Calculations on HfTiSi2O8 [I-4m2] (-2.4% biaxial strain in the (001) plane) with GGA-PBE yield a hole mass (harmonic mean over directions) of 1.815 m_e and a mean in-plane stress, positive in tension of -9.433 GPa.

Calculations on Zn4SSe3 [R3m] with Stillinger-Weber (force field) yield a volume of 22.1 Å³/atom.

Calculations on Ge2As2Te5 [P-3m1] (+1.2% biaxial strain in the (0001) plane) with rVV10 yield an energy relative to the unstrained cell of 2.051 meV/atom and a mean in-plane stress, positive in tension of 0.925 GPa.

As measured, HgS (P3121) has a highest zone-centre phonon of 342 cm⁻¹ (Raman and infrared spectroscopy). Calculations on HgS [P63mc] with Stillinger-Weber (force field) (remark: without LO-TO splitting) yield a top optical phonon of 349 cm-1.

Experimentally, unstrained RbCdGeAs2 (P-1) has a volume of 27.30 Å³/atom (173 K, diffraction). With PET-MAD-S 1.6 (machine-learned potential), we obtain for RbCdGeAs2 [P-1] (-2.4% uniaxial strain along [100]) a volume of 27.6 Å³/atom.

Calculations on Co2Ni2SiGe [Pm] (+1.5% uniaxial strain along [001]) with GGA-PBE yield a density of states within about 0.4 eV of the Fermi level of 0.791 states/eV per atom, an energy relative to the unstrained cell of 1.560 meV/atom and a uniaxial stress, positive in tension of 2.805 GPa.

Calculations on SnSiGe [Cm] with GFN1-xTB (tight binding) (remark: without LO-TO splitting) yield a top optical phonon of 378 cm-1.

With GGA-PBE, we obtain for ordered Sn0.25Si0.25Ge0.5 [P3m1] (+1% biaxial strain in the (0001) plane) a density of states within about 0.2 eV of the Fermi level of 0.075 states/eV per atom, an energy relative to the unstrained cell of 1.974 meV/atom and a mean in-plane stress, positive in tension of 1.317 GPa.

Calculations on V8CN [P4/mmm] (at 6 GPa) with LDA yield a volume of 11.5 Å³/atom.

With r²SCAN, we obtain for Nb2O5 [Cmmm] a hole mass (harmonic mean over directions) of 2.014 m_e.

Calculations on InAlO3 [R32] with MACE-MPA-0+D3(BJ) (machine-learned potential) (remark: without LO-TO splitting) yield a top optical phonon of 672 cm-1.

Calculations on Fe2Co3Pt3 [P-4m2] (+1.6% biaxial strain in the (001) plane, other dimensions held) with CHGNet 0.3.0 (machine-learned potential) yield an energy relative to the unstrained cell of 5.235 meV/atom and a mean in-plane stress, positive in tension of 3.954 GPa.

Calculations on ordered Ni2Ge0.75Si0.25 [Imm2] with r²SCAN yield a calculated band gap of 0.00 eV.

With GGA-PBE, we obtain for Ta2NbC3 [P-3m1] (at 6 GPa) a volume of 11.0 Å³/atom.

Calculations on Sc2Se2Te [R3m] with optB88-vdW yield a mean electron mass of 0.51 m_e.

With GGA-PBE, we obtain for TiRuIr2O8 [Cmm2] (-1.6% uniaxial strain along [010]) a lattice constant a of 6.444 Å, a lattice constant b of 6.390 Å, a lattice constant c of 6.271 Å, a density of 8.506 g/cm³, a mean distance to the nearest neighbour of 1.965 Å and a shortest distance from O to its first shell of neighbours of 1.944 Å.

Calculations on ZrPtS4 [P2/m] (+1.5% uniaxial strain along [010]) with PET-MAD-S 1.6+D3(BJ) (machine-learned potential) yield a volume of 20.9 Å³/atom.

With GGA-PBEsol, we obtain for Ti2CoCu [P4/mmm] (+1% biaxial strain in the (100) plane) a density of states within about 0.2 eV of the Fermi level of 1.257 states/eV per atom, a mean Fermi velocity of 2.379 10⁵ m/s, a spin polarisation near the Fermi level of 2.14 %, a largest spin moment on one atom of 0.402 μB, an energy relative to the unstrained cell of 0.654 meV/atom and a mean in-plane stress, positive in tension of 0.972 GPa.

With r²SCAN, we obtain for Sr2Hf2O5Te [I422] (at 2 GPa) a volume of 16.4 Å³/atom.

Calculations on Ba2LaTaO6 [R-3] with PET-OMAD-S (machine-learned potential) yield a volume of 16.1 Å³/atom.

Calculations on LiBaLaTeO6 [F-43m] with GGA-PBE (remark: doubtful) yield an energy of formation of -2.28 eV/atom.

Calculations on Ge13Si [R3m] (-3% biaxial strain in the (10-10) plane) with r²SCAN yield an energy relative to the unstrained cell of 23.52 meV/atom and a mean in-plane stress, positive in tension of -5.772 GPa.

With GGA-PBE, we obtain for PtNi3Si4 [Pmc21] (-1.5% biaxial strain in the (001) plane) a lattice constant a of 3.359 Å, a lattice constant b of 11.36 Å, a lattice constant c of 5.379 Å, a density of 7.826 g/cm³, a mean distance to the nearest neighbour of 2.309 Å and a shortest distance from Pt to its first shell of neighbours of 2.382 Å.

With GGA-PBE, we obtain for RhPt2 [P-3m1] (+2.25% biaxial strain in the (0001) plane) a strain normal to the (0001) plane of -1.995 %.

With GGA-PBE, we obtain for Co3Cu2 [P3m1] (+2% biaxial strain in the (0001) plane) a strain normal to the (0001) plane of -1.250 %.

Calculations on TaMoGeSi3 [Amm2] (+1.5% biaxial strain in the (001) plane) with r²SCAN yield a density of states within about 0.2 eV of the Fermi level of 0.248 states/eV per atom.

Calculations on a 2D form of Zr2PtSe6 with HSE06 yield a calculated smallest direct gap of 1.552 eV.

Calculations on ordered MoS1.5Se0.5 [P3m1] (-1.5% uniaxial strain along [1-100]) with GGA-PBE (remark: doubtful: it includes the strain energy of another functional's geometry) yield an energy relative to the unstrained cell of 7.070 meV/atom.

Measurements on unstrained Te (P3121) find a volume of 34.00 Å³/atom (diffraction). With PET-OMAD-S (machine-learned potential), we obtain for Te [Pm-3m] (-1.2% biaxial strain in the (001) plane) a volume of 30.7 Å³/atom.

With r²SCAN, we obtain for TiAl [P-6m2] a volume of 16.5 Å³/atom.

Calculations on Ba2CaWO6 [I4/m] with GLLB-SC (remark: doubtful) yield a mean electron mass of 1.22 m_e.

Calculations on InAl2As3 [P3m1] with r²SCAN yield a volume of 24.6 Å³/atom.